Calculated properties

SG4 run on GeSi7C2 (R3m) finished: mean atomic volume = 16.0 Å^3/atom
r²SCAN run on orthorhombic Al2GaScN4 (Pmm2), +3% biaxial strain in the (001) plane finished: mean atomic volume = 11.8 Å^3/atom
r²SCAN run on orthorhombic Ag2GeTe2S (Cmc21) finished: mean atomic volume = 28.0 Å^3/atom
rVV10 run on Hf4SSe7 (P3m1) finished: mean atomic volume = 25.4 Å^3/atom
Stillinger-Weber (force field) run on trigonal Zn2Cd4Se5Te (P3m1), at 1 GPa finished: mean atomic volume = 26.4 Å^3/atom
r2SCAN+SOC run on monoclinic ZrLuGe4 (Pm) finished: mean atomic volume = 19.0 Å^3/atom
MACE-MPA-0 (machine-learned potential) run on orthorhombic TiHfZrO (Immm) finished: mean atomic volume = 16.2 Å^3/atom
r2SCANh+SOC run on tetragonal AlGa2In2As5 (I-4m2) finished: mean atomic volume = 24.8 Å^3/atom
AM05 run on cubic AgCuPtSb (F-43m) finished: mean atomic volume = 16.5 Å^3/atom
PET-MAD-S 1.6 (machine-learned potential) run on wurtzite-derived Mg2PN3, +1% biaxial strain in the (100) plane finished: mean atomic volume = 10.9 Å^3/atom; vs expt.: unstrained Mg2PN3 (Cmc21): volume 10.87 Å³/atom (diffraction)
r²SCAN run on monoclinic ordered Si1.5Ge0.5C3 (Cm), -0.75% biaxial strain in the (100) plane finished: mean atomic volume = 10.0 Å^3/atom
HSE06 run on trigonal PdNa2C2 (P-3m1), -1.2% uniaxial strain along [0001] finished: mean atomic volume = 18.1 Å^3/atom
LDA run on orthorhombic YLa3S4 (Cmmm) finished: mean atomic volume = 23.0 Å^3/atom
r²SCAN run on tetragonal ScCa3Ba4Sb4 (I-42m) finished: mean atomic volume = 36.1 Å^3/atom
PBEsol run on ThCr2Si2-type Rh2SrAs2 finished: mean atomic volume = 19.3 Å^3/atom
PBEsol run on orthorhombic AuPtBa2 (Amm2), at 1.5 GPa finished: mean atomic volume = 28.9 Å^3/atom